First-principles data

Q: What does LDA give for the neutral Mg_{Sn} defect in hexagonal SnLaMg (#194) (36-atom cell, μi = μi(pure element)) (remark: doubtful: it includes the strain energy of another functional's geometry)?
A: The formation energy is 1.56 eV.

As measured, undoped SrTiO3 (perovskite, I4/mcm) has a band gap of 3.26 eV (single crystal, 3 K, optical absorption).
Task: estimate the TASK result for the Re_{Sr} defect in tetragonal strontium titanate (#140) (1 out of 8) (remark: doubtful).
Answer: computed widest gap near the Fermi level 1.320 eV

Q: What does GGA-PBEsol give for the Pb_{Si} defect (next to 4 C) in tetragonal Sn2Si3C2Ge3 (#119) (1 out of 15)?
A: The substitution energy is 0.43 eV.

Q: What does r2SCAN+SOC give for the neutral v_{N} defect (next to 1 Al, 3 Sc and 2 Y) in monoclinic Al2Sc3YN6 (#12) (36-atom cell, μi = μi(pure element)) (remark: doubtful: it includes the strain energy of another functional's geometry)?
A: The formation energy is 3.92 eV.

Q: What does r²SCAN give for trigonal Al2Ti6O(0001) surface (#164) (18.5 Å thick film)?
A: The surface energy is 2.42 J/m².

Q: What does HSEsol give for the neutral v_{S} defect (site 3 of 4) in pseudo-hollandite Cr5TlS8 (28-atom simulation cell) (remark: not the ground state)?
A: The computed widest gap near the Fermi level is 0.411 eV, the computed gap between filled and empty levels is 0.343 eV, the net spin moment of the cell is 32 μB and the largest spin moment on one atom is 3.373 μB.

Task: estimate the PET-MAD-S 1.6 (machine-learned potential) result for the (100) surface of SrPdRuGe2 (I-4m2) (6.3 Å film).
Answer: surface energy 1.32 J/m²

Task: estimate the HSE06 result for monoclinic SnNaF2Cl(010) surface (#11) (9.9 Å thick film).
Answer: ionization potential 6.31 eV

Task: estimate the GGA-PBEsol result for monoclinic InRuO4(010) surface (#13) (11.4 Å thick film) (remark: not the ground state; doubtful: two programs disagree under PBEsol).
Answer: density of states within about 0.2 eV of the Fermi level 0.618 states/eV per atom and largest spin moment on one atom 1.093 μB

Task: estimate the GGA-PBEsol result for tetragonal PtFeTi2Sb2 (#122).
Answer: bulk modulus 156 GPa

Task: estimate the r²SCAN result for tetragonal Pt4BaB4(001) surface (#87) (7.0 Å thick film) (remark: doubtful: the cells may differ in a second way, such as a distortion that only some of them made, so their differences needn't come from the stated change).
Answer: surface energy 1.34 J/m²

Q: What does r2SCAN+D3(BJ) give for trigonal Bi3TeS2 (#164)?
A: The lattice constant a is 4.197 Å and the lattice constant c is 23.50 Å.

Q: What does r²SCAN give for the Bi_{Ag} defect in tetragonal AgTi2 (#139) (1 out of 9)?
A: The lattice constant a is 2.923 Å, the lattice constant c is 12.24 Å, the mean distance from the doped site to its 12 nearest neighbours is 2.983 Å and the change in volume per atom is 2.005 %.

Q: What does GGA-PBEsol give for AgAuIn2O4 (P2/m)?
A: The mean electron effective mass is 0.66 electron masses.

Task: estimate the HSE06 result for Pd3Al (Pm-3m).
Answer: density of states within about 0.4 eV of the Fermi level 0.529 states/eV per atom

Q: What does r²SCAN give for the neutral As_{P} defect (next to 4 In) in trigonal GaIn5P2As4 (#156) (36-atom cell, μi = μi(pure element))?
A: The formation energy is -0.03 eV.

Task: estimate the HSE06 result for the (010) surface of Ca3Ga2Ge4 (C2/m) (4.1 Å film) (remark: doubtful: it includes the strain energy of another functional's geometry).
Answer: surface energy 0.85 J/m²

Task: estimate the SevenNet-0 (machine-learned potential) result for the F_{O} defect in rhombohedral BiZn2SbO6 (#148) (1 out of 18).
Answer: substitution energy -0.51 eV

Q: What does HSE06 give for Ge substituting for Zn in chalcopyrite ZnSiAs2 (I-42d) (25% Ge)?
A: The computed gap between filled and empty levels is 0.000 eV.

Q: What does r2SCAN+SOC give for tetragonal ZnRhRuTi(110) surface (#99) (4.3 Å thick film)?
A: The surface energy is 2.20 J/m².

Q: What does PBEsol+D3 give for BaAu2GaAl (I-4m2) (remark: doubtful: it includes the strain energy of another functional's geometry)?
A: The formation energy is -0.59 eV per atom.

Q: What does SOGGA give for the neutral v_{Ir} defect (site 3 of 3) in rhombohedral Sn2Ir3Sc2 (#160) (28-atom cell, μi = μi(pure element)) (remark: doubtful: it includes the strain energy of another functional's geometry)?
A: The formation energy is 1.10 eV.

Q: What does GGA-PBEsol give for Li2AlGaSeTe3 (P1)?
A: The mean distance from Ga to its 4 nearest neighbours is 2.576 Å.

Q: What does HSE06 give for a (001) film of ZrGa2Al3 (about 12 Å thick (on the ordered crystal's own axes))?
A: The work function is 4.06 eV.